First-principles data

- CsRbNa$_{2}$H$_{4}$O$_{4}$ (No. 8): HSE06@PBE calculated band gap 4.10 eV
- 3R-MoS$_{2}$: LDA (VWN) calculated band gap 0.68 eV
- K2PO3F (Pnma): PBEsol calculated band gap 4.57 eV
- B-Ta2O5 (C2/c): HSEsol calculated band gap 4.56 eV [experiment: Ta2O5 (phase not stated): band gap = 4.2 eV (300 K)]
- ScIn$_{2}$N$_{3}$ (No. 36): LDA calculated band gap 1.52 eV
- Ge$_{2}$TiSiN$_{4}$O$_{2}$ (No. 1): PBEsol calculated band gap 2.67 eV
- NbMo (100) (No. 10), t$_{film}$ = 6.5 Å: PBEsol calculated band gap 0.00 eV
- InGaS$_{2}$ (No. 160), two-dimensional (2D) nanosheet, 4 monolayers: PBE+D3(BJ) calculated band gap 0.90 eV
- SnGeO$_{4}$ (110) (No. 109), t$_{film}$ = 4.7 Å: PBE+D3 calculated band gap 1.89 eV
- orthorhombic CrB (001), t$_{film}$ = 14.5 Å: r2SCAN (remark: doubtful) calculated band gap 0.00 eV [experiment: bulk CrB (orthorhombic, Bf type, Cmcm): band gap = 0 eV (metallic, no gap)]
- IrSbS (No. 31): rev-vdW-DF2 calculated band gap 0.49 eV
- Ca$_{2}$CrWO$_{8}$ (No. 119): PBEsol+U calculated band gap 2.82 eV
- Ba2AgSb (Fm-3m), (110) surface, 11.8 Å film: HSE06@PBE calculated band gap 0.61 eV
- monoclinic Ga$_{2}$S$_{3}$: HSE06@PBE calculated band gap 2.60 eV [experiment: band gap = 3.05 eV (monoclinic, single crystal, 300 K, thermoreflectance)]
- SnSiC2 (P63mc): HSE06 calculated band gap 1.93 eV
- Sr$_{2}$ZrTiO$_{6}$ (No. 225): PBE0 calculated band gap 4.74 eV
- Al$_{4}$Sb$_{3}$As (No. 215): HSE06@PBE calculated band gap 1.35 eV
- YCl$_{3}$ (No. 176): PBE0 calculated band gap 6.15 eV
- TiWO$_{5}$ (100) (No. 31), t$_{film}$ = 9.4 Å: r2SCAN calculated band gap 1.51 eV
- zinc-blende InP (110), t$_{film}$ = 12.5 Å: HSE06@PBE calculated band gap 1.77 eV [experiment: bulk InP (F-43m): band gap = 1.35 eV (300 K)]
- α-cristobalite SiO$_{2}$ (100), t$_{film}$ = 7.6 Å: HSE06@PBE calculated band gap 7.37 eV [experiment: bulk SiO2 (hexagonal, P3121): band gap = 8.9 eV (direct)]
- Ti$_{2}$CN (No. 123): PW91 calculated band gap 0.00 eV
- SnS$_{2}$ (001) (No. 227), t$_{film}$ = 5.3 Å: LDA calculated band gap 0.96 eV [experiment: SnS2 (P-3m1): band gap = 2.28 eV (single crystal, p-type, halogen-free vapor transport, 5% excess sulfur)]
- Rb$_{3}$Bi, film with its surfaces parallel to the (0001) planes, ≈12 Å thick, Rb → Cs substitution at the outermost Rb sites: HSE03 calculated band gap 0.34 eV
- Nb, film with its surfaces parallel to the (001) planes, ca. 12 Å thick: PBE calculated band gap 0.00 eV
- diamond cubic Si (Fd-3m), (110) surface, 9.6 Å film, hydrogen-capped: HSE06 calculated band gap 1.72 eV [experiment: bulk Si (diamond cubic, Fd-3m): band gap = 1.12 eV (300 K, absorptance spectroscopy with Tauc analysis)]
- 2H-AlN (11$\bar{2}$0), t$_{film}$ = 7.8 Å: PBE calculated band gap 2.85 eV [experiment: bulk AlN (2H, P63mc): band gap = 6.2 eV (300 K)]
- α-SnSe (Pnma), sheet, 2 layers: rev-vdW-DF2 calculated band gap 0.83 eV [experiment: SnSe (alpha phase, Pnma): band gap = 1.4 eV (few layers, film, 6 layers, 4.2 K, scanning tunneling spectroscopy)]
- Mg$_{2}$SnSiN$_{4}$ (No. 82): GLLB-SC calculated band gap 3.80 eV
- YPtCd (110) (No. 107), t$_{film}$ = 7.8 Å: PBEsol calculated band gap 0.00 eV
- GaAl$_{2}$As$_{3}$ (100) (No. 119), t$_{film}$ = 4.0 Å: HSE06 calculated band gap 2.48 eV
- MnFeNi (110) (No. 107), t$_{film}$ = 8.6 Å: PBEsol (remark: doubtful) calculated band gap 0.00 eV